DFT results

## ZrAgAl [P63/mmc]
DFT (PBEsol) results
volume per atom: 18.1 Å³ per atom

## O$_{6}$Ti$_{2}$V [No. 136], neutral H interstitial, 36 atoms per supercell
DFT (PBEsol) results
maximum host-atom displacement Δr$_{max}$: 0.200 angstrom

## MgMnPd$_{6}$ [No. 107], neutral Mn antisite on the Mg site, 32 atoms per supercell
r2SCAN+rVV10 results
D(E) averaged from about 0.4 eV below to about 0.4 eV above E$_{F}$: 0.712 states/eV per atom
spin polarisation near the Fermi level: -9.97 %
net magnetic moment of the simulation cell (spin only): 26.02 μ_B
largest on-site spin moment: 4.309 μ_B

## CaSnO3 [R-3], S substituting for O, 1 in 24
evGW0@PBEsol results
calculated maximum gap around the Fermi energy: 4.583 eV
calculated energy of the lowest unoccupied state relative to the highest occupied state: 4.583 eV
lab value: undoped CaSnO3 (R-3): band gap 4.4 eV (powder, optical absorption)

## BaCF [No. 12], Si replacing C, 1 of 8 replaced
HSE06 hybrid DFT results
calculated maximum gap around the Fermi energy: 3.603 eV
calculated energy of the lowest unoccupied state relative to the highest occupied state: 3.603 eV

## Pt$_{4}$Rh [No. 166]
PET-OMAD-S (machine-learned potential) results
minimum optical phonon frequency ω$_{min}$ at the Γ point (imaginary modes negative): 46.34 cm^-1

## Bi$_{2}$O$_{12}$S$_{3}$ [No. 15], As replacing O (site 1 of 6), 1 of 24 replaced
DFT (PBEsol) results
cell length a: 17.60 angstrom
unit-cell parameter b: 6.810 angstrom
lattice parameter c: 8.322 angstrom
average nearest-neighbor distance at the doped site: 2.259 angstrom
relative change in volume per atom: 1.986 %

## BaCaGa$_{10}$Sc$_{8}$ [No. 139]
PET-OMAD-S (machine-learned potential) results
compression modulus: 67 GPa

## Al$_{4}$IrPd$_{3}$ [No. 146], In replacing Al (next to 6 Al, 2 Ir and 5 Pd), 1 of 16 replaced
r2SCAN meta-GGA results
substitution energy: 1.32 eV

## CoIr(10-10) surface [No. 164], 9.2-Å-thick slab
HSE06 hybrid DFT results
remark: doubtful
vacuum work function: 5.03 eV

## ordered Si$_{0.5}$Sn$_{0.5}$(001) surface [No. 95], H-capped slab of thickness 8.9 Å
HSE06 hybrid DFT results
calculated energy gap: 1.88 eV

## AlBaCuSi$_{2}$ [No. 119]
DFT-LDA results
D(E) averaged from about 0.4 eV below to about 0.4 eV above E$_{F}$: 0.267 states/eV per atom

## Cu$_{3}$MgZn$_{9}$ [No. 2], neutral missing Cu atom (next to 10 Zn), 26 atoms per supercell
DFT (PBEsol) results
D(E) averaged from about 0.4 eV below to about 0.4 eV above E$_{F}$: 0.264 states/eV per atom

## cubic perovskite caesium cadmium chloride, neutral H interstitial, 35 atoms per supercell
HSE06 hybrid DFT results
calculated maximum gap around the Fermi energy: 3.097 eV
calculated energy of the lowest unoccupied state relative to the highest occupied state: 0.000 eV
lab value: undoped CsCdCl3 (P63/mmc): optical gap 4.75 eV (optical absorption)

## Ge$_{8}$NbTi$_{3}$ [No. 21], neutral missing Ge atom (next to 5 Ge, 1 Nb and 4 Ti), 24 atoms per supercell
r2SCAN meta-GGA results
D(E) averaged from about 0.4 eV below to about 0.4 eV above E$_{F}$: 0.439 states/eV per atom

## AlFe$_{2}$Pt$_{3}$(010) surface [No. 65], 5.8-Å-thick slab
DFT (PBEsol) results
D(E) averaged from about 0.2 eV below to about 0.2 eV above E$_{F}$: 0.752 states/eV per atom
spin polarisation near the Fermi level: -60.19 %
largest on-site spin moment: 3.178 μ_B

## NiRhSi$_{4}$ [No. 166]
HSE06 hybrid DFT results
calculated energy gap: 0.00 eV

## Al$_{5}$PdY [No. 123], neutral N interstitial, 28 atoms per supercell
DFT (PBEsol) results
D(E) averaged from about 0.4 eV below to about 0.4 eV above E$_{F}$: 0.298 states/eV per atom

## MgSeTe$_{5}$Zn$_{5}$ [No. 1], Bi replacing Zn (site 1 of 5), 1 of 10 replaced
HSE06 hybrid DFT results
remark: doubtful: it includes the strain energy of another functional's geometry
substitution energy: 2.57 eV

## HfMoN$_{6}$Ti$_{4}$ [No. 12], neutral O interstitial, relative to the pure elements, supercell of 36 atoms
DFT (PBEsol) results
formation enthalpy: 1.09 eV

## CdGa$_{4}$SSb$_{4}$(11-20) surface [No. 160], 8.6-Å-thick slab
r2SCAN meta-GGA results
γ$_{surf}$: 0.51 J m⁻²

## Ca$_{3}$Ir$_{4}$Sn$_{4}$(001) surface [No. 217], 8.0-Å-thick slab
r2SCAN meta-GGA results
D(E) averaged from about 0.2 eV below to about 0.2 eV above E$_{F}$: 0.689 states/eV per atom

## AlMg$_{4}$Sn(101) surface [No. 123], 3.9-Å-thick slab
HSE06 hybrid DFT results
D(E) averaged from about 0.2 eV below to about 0.2 eV above E$_{F}$: 0.375 states/eV per atom

## NNiSiSr [No. 129]
HSE06 hybrid DFT results
remark: doubtful: it includes the strain energy of another functional's geometry
ΔH$_{f}$: -0.79 eV per atom

## Cr4SbSe8 [R-3m], neutral H interstitial, 26-atom cell
HSE06 hybrid DFT results
net magnetic moment of the simulation cell (spin only): 23.01 μ_B
largest on-site spin moment: 3.277 μ_B

## In$_{3}$Pd$_{2}$PtY$_{3}$ [No. 189]
MACE-MPA-0 (machine-learned potential) results
compression modulus: 89 GPa

## Co$_{7}$CuNb$_{3}$Ti [No. 8], neutral missing Nb atom (next to 9 Co, 3 Cu, 3 Nb and 1 Ti), 36 atoms per supercell
HSE06 hybrid DFT results
D(E) averaged from about 0.4 eV below to about 0.4 eV above E$_{F}$: 0.755 states/eV per atom

## GeLa$_{2}$Rh$_{3}$ [No. 166], neutral La antisite on the Rh site, relative to the pure elements, supercell of 24 atoms
HSE06 hybrid DFT results
remark: doubtful: it includes the strain energy of another functional's geometry
formation enthalpy: 3.36 eV

## Sb$_{3}$SeZr$_{5}$ [No. 193]
r2SCAN+SOC results
D(E) averaged from about 0.4 eV below to about 0.4 eV above E$_{F}$: 0.557 states/eV per atom

## wurtzite boron phosphide, Cl replacing P, 1 of 36 replaced
DFT (PBEsol) results
substitution energy: 4.56 eV

## BiGaO$_{3}$ [No. 54], As replacing Bi, 1 of 8 replaced
r2SCAN meta-GGA results
substitution energy: 0.67 eV

## Al$_{5}$Co$_{2}$Hf [No. 139], Mn replacing Co, 1 of 8 replaced
r2SCAN meta-GGA results
cell length a: 3.962 angstrom
lattice parameter c: 14.58 angstrom
average distance from the impurity site to the 12 nearest atoms: 2.623 angstrom
relative change in volume per atom: 1.348 %